Simulation summary

At the r2SCAN+rVV10 level, S (No. 154) shows a volume of 25 Å³/atom. Measurements on S (Fddd) find a volume of 25.76 Å³/atom (298 K, diffraction).
According to PET-OMat-S (machine-learned potential), CrHf$_{2}$CN$_{2}$ (No. 156) has a volume of 11 Å³/atom.
According to r2SCAN, ordered Sn$_{0.5}$Si$_{0.5}$O$_{2}$ (No. 65) has a volume of 10 Å³/atom.
At the SevenNet-0 (machine-learned potential) level, TlAlF$_{4}$ (No. 123) shows a volume of 15 Å³/atom. As measured, TlAlF4 (P4/mmm) has a volume of 14.36 Å³/atom (diffraction).
At the LDA level, Sr$_{7}$Mg (No. 187) shows a volume of 43 Å³/atom.
At the optB88-vdW level, GaAlSbAs (I212121) shows a volume of 27 Å³/atom.
According to WC, Co$_{3}$Al$_{2}$Fe (No. 164) has a volume of 11 Å³/atom.
At the rVV10 level, AlBN$_{2}$ (No. 38) shows a volume of 11 Å³/atom.
According to MACE-MPA-0 (machine-learned potential), CoNiGeSi (No. 11) has a volume of 13 Å³/atom.
At the rev-vdW-DF2 level, Hf$_{4}$TiSnS$_{12}$ (No. 2) shows a volume of 22 Å³/atom.
According to optB88-vdW, Ga$_{5}$Sb$_{2}$P$_{2}$As (No. 1) has a volume of 25 Å³/atom.
According to SevenNet-0 (machine-learned potential), ordered Mg$_{0.6}$Zn$_{0.4}$O (No. 12) has a volume of 10 Å³/atom.
According to MACE-MPA-0+D3(BJ) (machine-learned potential), Ge$_{2}$N$_{2}$O (No. 36) has a volume of 14 Å³/atom. In experiments on it, the volume is 13.68 Å³/atom (diffraction).
At the PET-OMat-S+D3(BJ) (machine-learned potential) level, W$_{3}$MoSe$_{4}$Te$_{3}$S (No. 6) shows a volume of 21 Å³/atom.
According to rev-vdW-DF2, ordered W$_{0.5}$Mo$_{0.5}$Te$_{2}$ (No. 59) has a volume of 25 Å³/atom.
At the PET-MAD-S 1.6 (machine-learned potential) level, In$_{2}$Ga$_{2}$PAs$_{3}$ (No. 160) shows a volume of 25 Å³/atom.
At the PBEsol level, ordered CdTe$_{0.25}$Se$_{0.75}$ (No. 215) shows a volume of 30 Å³/atom.
According to PBEsol, Mo$_{3}$Co$_{3}$Sn$_{2}$Si$_{2}$ (No. 6) has a volume of 15 Å³/atom.
According to r2SCAN, Zr$_{2}$S$_{3}$O (No. 26) has a volume of 16 Å³/atom.
At the MACE-MPA-0 (machine-learned potential) level, Pt$_{2}$Pd$_{3}$ (No. 12) shows a volume of 15 Å³/atom.
According to r2SCAN, Hf$_{2}$MnAs$_{2}$ (No. 8) (remark: doubtful) has a volume of 18 Å³/atom.
According to PBEsol, L10 AuCu (P4/mmm) has a volume of 14 Å³/atom. In experiments on it, the volume is 14.39 Å³/atom (diffraction).
At the PBEsol level, PbBiSbO$_{3}$S$_{3}$ (No. 1) shows a volume of 19 Å³/atom.
At the MACE-MPA-0 (machine-learned potential) level, ZrScN$_{2}$ (No. 123) shows a volume of 12 Å³/atom.
At the SevenNet-l3i5 (machine-learned potential) level, Li2HfF6 (P-31m) shows a volume of 11 Å³/atom. As measured, Li2HfF6 (P-31m) has a volume of 11.06 Å³/atom (293 K, diffraction).
According to LDA, KAlTe2 (I4/mcm) has a volume of 30 Å³/atom.
At the PBE level, Na$_{2}$LiAg$_{2}$F$_{5}$ (No. 44) shows a volume of 13 Å³/atom.
At the PBE level, Al$_{5}$In$_{3}$Ga$_{4}$As$_{12}$ (No. 1) shows a volume of 25 Å³/atom.
According to SevenNet-0 (machine-learned potential), BaSrHfTiO$_{6}$ (No. 82) has a volume of 14 Å³/atom.
At the PBEsol level, CaMg2Bi2 (P-3m1) shows a volume of 29 Å³/atom. As measured, CaMg2Bi2 (P-3m1) has a volume of 29.76 Å³/atom (diffraction).
At the PBEsol level, PtSeTe (No. 156) shows a volume of 22 Å³/atom.
At the PET-OMat-S (machine-learned potential) level, ordered Sn$_{0.5}$Ge$_{0.5}$Sb (No. 122) shows a volume of 27 Å³/atom.